formula	symmetry	case	theory	result	experiment
LaPt$_2$Ni	P4/mmm	-	r²SCAN	near-Fermi-level density of states (DOS, window half-width ≈ 0.2 eV) 0.761 states/eV per atom; mean Fermi velocity ⟨v$_F$⟩ 3.377 10⁵ m/s; Voigt–Reuss–Hill shear modulus 50.86 GPa; polycrystalline Young's modulus (Hill) 136.3 GPa; c$_{11}$ 193.0 GPa; c$_{12}$ 106.1 GPa	-
chalcopyrite copper aluminum disulfide	I-42d	-1% (110) biaxial strain	r²SCAN	cell volume per atom 18.1 Å^3/atom	unstrained CuAlS2 (I-42d): volume 18.57 Å³/atom (diffraction)